Simulation summary

When a neutral O vacancy (site 2 of 6) in Al3GaO6 [Cm] (40-atom cell) is calculated with PBE0@PBE, the theoretical widest gap near the Fermi level is 4.803 eV and the theoretical gap between filled and empty levels is 4.803 eV. In the lab, Al3GaO6 (alloy, R-3c) shows a band gap of 7.88 eV (film, XPS energy-loss onset).

When Cl1 Na1 O6 Sr2 [No. 225] is calculated with PBE, the theoretical widest gap near the Fermi level is 2.153 eV and the theoretical gap between filled and empty levels is 1.295 eV.

When a neutral Al-on-Sc antisite (site 3 of 3) in Sc5Al3N8 [P-6m2] (48-atom cell) is calculated with HSE06, the theoretical widest gap near the Fermi level is 2.565 eV and the theoretical gap between filled and empty levels is 2.565 eV.

We ran HSE06@PBE on ordered LiTa<sub>0.5</sub>Nb<sub>0.5</sub>O<sub>3</sub> [No. 38] and found that its theoretical widest gap near the Fermi level is 5.353 eV and its theoretical gap between filled and empty levels is 5.353 eV.

We ran HSE06 on ordered Mg<sub>0.5</sub>Zn<sub>0.5</sub>O [No. 187] and found that its theoretical widest gap near the Fermi level is 2.967 eV and its theoretical gap between filled and empty levels is 2.967 eV. Measurements on Mg0.5Zn0.5O (alloy, P63mc) find a band gap of 4.5 eV (film).

When a neutral Ga vacancy (site 6 of 6) in Ga6P5As [Cm] (36-atom cell) is calculated with HSE03 (remark: doubtful: the step to a band edge, which was taken from another method's bands, may not hold here), the theoretical widest gap near the Fermi level is 0.365 eV and the theoretical gap between filled and empty levels is 0.000 eV.

We ran r2SCANh on a Sr<sub>i</sub><sup>0</sup> center in Li1 N1 Sr1 [No. 131] (24-atom cell) and found that its theoretical widest gap near the Fermi level is 0.815 eV and its theoretical gap between filled and empty levels is 0.000 eV.

We ran PBEsol on a neutral Ti vacancy in rhombohedral BaTiO3 [R3m] (under -1.6% of biaxial strain in the (0001) plane, 35-atom cell) and found that its theoretical widest gap near the Fermi level is 2.282 eV and its theoretical gap between filled and empty levels is 0.000 eV. In experiments on BaTiO3 (P4mm), the band gap is 3.3 eV (n-type).

When a Li<sub>Na</sub> center in B1 Mg1 Na1 O3 [No. 15] (1 in 6) is calculated with HSEsol, the theoretical widest gap near the Fermi level is 5.597 eV and the theoretical gap between filled and empty levels is 5.597 eV.

When a Ga<sub>Al</sub> center (site 2 of 4) in Al2 In1 N3 [No. 156] (1 in 12) is calculated with PBEsol, the theoretical widest gap near the Fermi level is 0.609 eV and the theoretical gap between filled and empty levels is 0.609 eV.

We ran HSE06@PBE on Sr2HfO4 [P42/ncm] and found that its theoretical widest gap near the Fermi level is 5.642 eV and its theoretical gap between filled and empty levels is 5.642 eV.

When ordered Cd<sub>0.25</sub>Zn<sub>0.75</sub>S<sub>0.75</sub>Se<sub>0.25</sub> [No. 156] (under +3% of biaxial strain in the (0001) plane (on the ordered crystal's own axes)) is calculated with PBE0@PBE, the theoretical widest gap near the Fermi level is 3.171 eV and the theoretical gap between filled and empty levels is 3.171 eV.

We ran HSE06@PBE on a Mg<sub>Zn</sub><sup>0</sup> center in Mg2 O3 Zn1 [No. 164] (under +1.2% of biaxial strain in the (0001) plane ({111} on the underlying cubic axes), 24-atom cell) and found that its theoretical widest gap near the Fermi level is 5.398 eV and its theoretical gap between filled and empty levels is 5.398 eV.

We ran PBE on P substituting for Se in MgSc2Se4 [I41/amd] (1 in 16) and found that its theoretical widest gap near the Fermi level is 0.869 eV and its theoretical gap between filled and empty levels is 0.000 eV. As measured, undoped MgSc2Se4 (Fd-3m) has a band gap of 2.3 eV (powder, optical absorption).

We ran LDA on Ge1 Sb2 Se4 [No. 160] and found that its theoretical widest gap near the Fermi level is 0.242 eV and its theoretical gap between filled and empty levels is 0.242 eV.

We ran vdW-DF-cx on NaLiNb2O6 [R3] and found that its theoretical widest gap near the Fermi level is 4.000 eV and its theoretical gap between filled and empty levels is 4.000 eV.